Calculations on ordered Mg0.2Zn0.8O [C2/m, No. 12] with PBEsol yield a volume of 9.6 Å³/atom.

With SevenNet-0 (machine-learned potential), we obtain for ordered Si0.75Ge0.25O2 [Immm, No. 71] a formation energy of -2.38 eV/atom.

With r2SCAN, we obtain for AlGaIn2N4 [Cm, No. 8] a hole mass (harmonic mean over directions) of 0.344 m_e, a highest zone-centre vibration of the computed cell of 699.4 cm⁻¹ and an energy of mixing from In3GaN4 and Al3GaN4 in the Cm structure of 40.43 meV/atom.

With WC, we obtain for the Sr_i^0 defect in BaNb2O6Sr [P4/mmm, No. 123] (30 atoms per supercell, pure elements as reference) (remark: doubtful: it includes the strain energy of another functional's geometry) a formation energy of 6.32 eV.

With PBEsol, we obtain for a neutral Al-on-Cu antisite in Cu2InAlO4 [P-3m1] (32-atom cell, from the pure elements) a formation energy of -0.81 eV.

With PW91, we obtain for an ordered Hf0.5Zr0.5(10-10) slab [R-3m, No. 166] (6.3 Å thick layer) (remark: doubtful: it includes the strain energy of another functional's geometry) a surface energy of 1.58 J/m2.

With MEAM (force field), we obtain for a NiPd(100) slab [C2/m, No. 12] (4.3 Å thick layer) a surface energy of 1.47 J/m2.

With LDA, we obtain for Bi substituting for V (site 2 of 2) in VSiC2 [P3m1] (12.5% Bi) a density of states within about 0.4 eV of the Fermi level of 0.389 states/eV per atom.

With PBEsol, we obtain for ordered AlP0.25Sb0.75 [I-42m, No. 121] a volume of 26.8 Å³/atom.

With WC, we obtain for a Pt(001) slab (13.9 Å thick layer) (remark: doubtful: it includes the strain energy of another functional's geometry) a surface energy of 2.27 J/m2. When Pt (Fm-3m) is measured, the mean surface energy is 2.28 J/m² (at the melting point).

Calculations on the (100) surface of Mn2Sb [P4/nmm] (3.9 Å film) with PBEsol (remark: not the ground state; doubtful) yield a density of states within about 0.2 eV of the Fermi level of 0.874 states/eV per atom and a spin polarisation near the Fermi level of -43.98 %.

With PBE, we obtain for D023-Ga3Zr a density of states within about 0.2 eV of the Fermi level of 0.257 states/eV per atom.

Calculations on an ordered Sn0.5Ge0.5(11-20) slab [P3m1, No. 156] (H-terminated 8.6 Å slab) with r2SCAN yield an electron affinity of 3.81 eV.

With MACE-MPA-0+D3(BJ) (machine-learned potential), we obtain for a sheet of gray As [R-3m, No. 166] (1 monolayer) a cleavage energy of 0.72 J/m2.

Calculations on the (001) surface of ZrTiO4 [P2/c] (5.1 Å film) with HSE06 (remark: doubtful: the cells may differ in a second way, such as a distortion that only some of them made, so their differences needn't come from the stated change) yield a calculated smallest direct gap of 4.183 eV. In the lab, bulk ZrTiO4 (alloy, Pbcn) shows a band gap of 3.65 eV (diffuse reflectance at room temperature).

With optB88-vdW, we obtain for the (11-20) surface of MoRu [P-6m2] (4.1 Å film) a density of states within about 0.2 eV of the Fermi level of 1.341 states/eV per atom.

Calculations on TeZn with PBEsol yield a lattice constant a of 6.066 Å, a density of 5.743 g/cm³, a mean distance to the nearest neighbour of 2.627 Å and a mean distance from Te to its 4 nearest neighbours of 2.627 Å. As measured, TeZn (F-43m) has a = 6.104 Å (sphalerite) and a density of 5.636 g/cm³ (300 K).

Calculations on the (001) surface of YNbO4 [P2/c] (7.9 Å film) with PBE yield an electron affinity of 3.67 eV.

Calculations on the V_N^0 defect (next to 6 Ti) in HfN3Ti2 [P-3m1, No. 164] (24 atoms per supercell, pure elements as reference) with PBE (remark: doubtful: it includes the strain energy of another functional's geometry) yield a formation energy of 3.21 eV.

With PBEsol, we obtain for an IrRu(11-20) slab [P-6m2, No. 187] (8.1 Å thick layer) a density of states within about 0.2 eV of the Fermi level of 1.510 states/eV per atom.

With PBE, we obtain for the Sn_Cd^0 defect in CdF6Sn [R-3, No. 148] (32 atoms per supercell, pure elements as reference) a formation energy of -0.18 eV.

With PBEsol+D3, we obtain for an ordered Ge0.5Si0.5O2(100) slab [P-42_1m, No. 113] (4.3 Å thick layer) an ionization energy of 8.68 eV.

Calculations on WMnAs [P4/nmm] with PBE yield a lowest optical phonon at the zone centre (negative if imaginary) of 92.47 cm⁻¹.

With revTPSS, we obtain for a MgO3Si ilmenite(0001) slab (9.1 Å thick layer) (remark: doubtful: it includes the strain energy of another functional's geometry) a surface energy of 1.15 J/m2.

Calculations on a sheet of BAs [Fmm2] (4 layers) with rVV10 (remark: doubtful) yield a cleavage energy of 0.35 J/m2.

Calculations on rock-salt LiCl [Fm-3m] with PBE yield a calculated band gap of 6.26 eV. Experiment gives it a band gap of 9.4 eV.

Calculations on ordered Sb2S1.5Se1.5 [Pm, No. 6] with PBE+D3(BJ) yield a formation energy of -0.32 eV/atom.

With PBE, we obtain for an O4SiZr(110) slab [F-43m, No. 216] (8.8 Å thick layer) an electron affinity of 4.95 eV.

Calculations on an Al2As4In3P(11-20) slab [R3m, No. 160] (4.2 Å thick layer) with SCAN yield an ionization energy of 5.59 eV.

With r2SCAN, we obtain for the Ta_Nb^0 defect in CN2Nb2Ta [Immm, No. 71] (calculated in a cell of 30 atoms) (remark: doubtful: the cells may differ in a second way, such as a distortion that only some of them made, so their differences needn't come from the stated change) a mean outward shift of the defect site's first shell of neighbours of -0.035 Å and a largest shift of a host atom of 0.169 Å.

With PBE+D3(BJ), we obtain for a sheet of In4Ga2TeSe5 [Cm] (2 layers) an ionization energy of 5.46 eV.

With PET-MAD-S 1.6 (machine-learned potential), we obtain for the Sb_Si defect in C2HfSi [Cmc2_1, No. 36] ((10-10) biaxial strain ε∥ = +1.5% (ordered-cell indexing), 1 of 8 sublattice sites) a substitution energy of 1.86 eV.